Calculated properties

With WC, we obtain for LaCoCd5 (P4/mmm) (on the lattice of LaCoIn5) a theoretical band gap of 0.00 eV. In experiments on unstrained V2O5 (Pmmn), the band gap is 2.1 eV. With HSE06+D3(BJ), we obtain for vanadium pentoxide (P-1, No. 2) (+2% uniaxial strain along [100]) (remark: doubtful: the step to a band edge, which was taken from another method's bands, may not hold here) a theoretical band gap of 3.63 eV. With PBEsol+SOC, we obtain for TiHfSi (Fmmm, No. 69) a theoretical band gap of 0.00 eV. Calculations on ZnCdSeTe (R3m, No. 160) (+0.8% biaxial strain in the (10-10) plane) with r²SCAN yield a theoretical band gap of 1.09 eV. As measured, H2CdO2 (P-3m1) has a band gap of 4.45 eV (nanostructure, 40 nm, optical absorption). Calculations on H2CdO2 (Cm, No. 8) (+2% biaxial strain in the (001) plane) with evGW@r2SCAN yield a theoretical band gap of 4.54 eV. Experiment gives unstrained Ba (Im-3m) a band gap of 0 eV (a metal, no gap). Calculations on bcc barium (+3% biaxial strain in the (001) plane) with r2SCAN+D3(BJ)-ATM yield a theoretical band gap of 0.00 eV. Calculations on Al3NiIrRu (P3m1, No. 156) (on the lattice of RuCoNiAl3) with GGA-PBEsol yield a theoretical band gap of 0.00 eV. Calculations on Be3HgS2Se2 (Pmm2, No. 25) (+0.8% biaxial strain in the (001) plane) with SCAN+rVV10 yield a theoretical band gap of 1.86 eV. With HSE, we obtain for La4PAsSb2 (P2/m, No. 10) (+1% uniaxial strain along [001], other dimensions held) a theoretical band gap of 0.00 eV. Calculations on ZnPdLa2As2O2 (P-4m2, No. 115) (+0.8% uniaxial strain along [100]) with HSEsol+SOC yield a theoretical band gap of 0.00 eV. With PBEsol+DMFT, we obtain for PtNiRh4La2B2 (I4/mmm, No. 139) a theoretical band gap of 0.00 eV. Calculations on Al2GaP3 (Imm2, No. 44) (+3% biaxial strain in the (001) plane, other dimensions held) with RS-DDH yield a theoretical band gap of 2.13 eV. Calculations on Hg2Zn3S2Te3 (R3m) (+1.5% shear strain between [1-100] and [11-20]) with optB88-vdW yield a theoretical band gap of 0.00 eV. Calculations on La2Y2PSbBi2 (P2/m) (-2.4% biaxial strain in the (100) plane) with HSE yield a theoretical band gap of 0.00 eV. Calculations on AlCuIr2 (P4mm, No. 99) (on the lattice of Ag2CuAl) with HSE03 yield a theoretical band gap of 0.00 eV. Calculations on BiMgNa (F-43m, No. 216) with HSE yield a theoretical band gap of 0.58 eV.